Computed values

1. BiSbSe3, sheet, +2% biaxial strain in its plane: DFT-LDA strain energy per atom 6.585 meV/atom, mean in-plane 2D stress (positive = tensile) 1.804 N/m
2. MoWTe4 [P-6m2]: DFT (PBE) calculated direct gap Eg,dir 0.848 eV
3. NiCo2Fe [#65], -0.5% biaxial strain in the (001) plane: EAM (force field) strain energy per atom 0.359 meV/atom, mean biaxial stress (tension positive) -1.496 GPa
4. AlTaHfC [#186]: PET-OMAD-S (machine-learned potential) atomic volume 15 Å^3/atom
5. GaIn5As6 [#157]: HSEsol calculated band-gap energy 0.4 eV
6. Sn3Si5Ge8 [Cm], Cm order with 54% unlike pairs: revTPSS calculated band-gap energy 0.1 eV
7. TiRuCN [#156]: r2SCAN meta-GGA calculated band-gap energy 0.0 eV
8. CdTaScAs [#59]: r2SCAN meta-GGA atomic volume 21 Å^3/atom
9. Zr2HfO6 [#71], at 7.5 GPa: DFT-LDA first-shell Hf bond distance (max.) 2.147 angstrom, volume change -2.538 %
10. Al2PBi [R3m]: DFT (PBEsol) density 4.755 g/cc, average distance from each atom to its closest neighbor 2.469 angstrom, a-axis length 4.157 angstrom, lattice parameter c 20.58 angstrom, average nearest-neighbor distance at the 4-coordinate Bi site 2.666 angstrom
11. TiZrHf2O8 [#21], +2.4% biaxial strain in the (001) plane: DFT (PBEsol) atomic volume 14 Å^3/atom
12. HfSSe [P3m1]: PET-MAD-S 1.6+D3(BJ) (machine-learned potential) lowest q = 0 optical phonon frequency ν_opt (minus sign if imaginary) 122.4 cm⁻¹
13. Cs4ZrSnI12 [R-3m], +1.5% biaxial strain in the (11-20) plane: DFT (PBE) lattice parameter c 42.21 angstrom, density 4.230 g/cc, average distance from each atom to its closest neighbor 3.193 angstrom, distance from tin to the closest atom in its first coordination shell 2.910 angstrom, first-shell Sn bond distance (max.) 2.917 angstrom, strain along the (11-20) plane normal -0.913 %
14. Mg [#225]: PBEsol+D3(BJ) calculated band-gap energy 0.0 eV; vs lab value: Mg (P63/mmc): band gap 0 eV (a metal, no gap)
15. PbSi4C5 [#160]: DFT (PBEsol) (remark: doubtful: it includes the strain energy of another functional's geometry) ΔHf 0.3 eV/atom
16. Ba2CrReO6 [Fm-3m]: DFT (PBEsol) (remark: doubtful) density of states within about 0.2 eV of the Fermi energy 0.264 states/eV per atom, degree of spin polarisation around EF -99.88 %, maximum local spin moment 2.236 μ_B
17. VS2 [#205], -2% biaxial strain in the (001) plane: DFT (PBEsol) density 4.109 g/cc, average distance from each atom to its closest neighbor 2.344 angstrom, distance from sulfur to the closest atom in its first coordination shell 2.344 angstrom, first-shell S bond distance (max.) 2.606 angstrom, strain along the (001) plane normal 1.349 %
18. FeNi3 [#139], +2.4% biaxial strain in the (001) plane: DFT (PBEsol) net spin moment 1.1 μB/atom; vs lab value: unstrained FeNi3 (Pm-3m): saturation moment per atom 1.183 μB (magnetic induction)
19. rhombohedral perovskite AlBiO3: GLLB-SC (remark: doubtful: the k-points may have missed a band edge, or a crossing of bands) directional harmonic mean hole mass ⟨1/mh*⟩⁻¹ 1.892 m_e
20. AgSb2Au [#65]: DFT-LDA first-shell Sb bond distance (max.) 3.215 angstrom
21. W4S5Se3 [#6], Pm order with 35% unlike pairs: GFN1-xTB (tight binding) atomic volume 18 Å^3/atom
22. AuCuSnBi [P3m1]: DFT-LDA density of states within about 0.2 eV of the Fermi energy 0.452 states/eV per atom
23. TiBaO3 [#20]: rigid-ion Morse (force field) (remark: doubtful) atomic volume 13 Å^3/atom; vs lab value: TiBaO3 (R3m): volume 12.85 Å³/atom (diffraction)
24. Ga2TeSe [#186]: r2SCAN+D3(BJ) C13 8.46 GPa, C33 35.17 GPa, C44 9.61 GPa, ν (Hill average) 0.232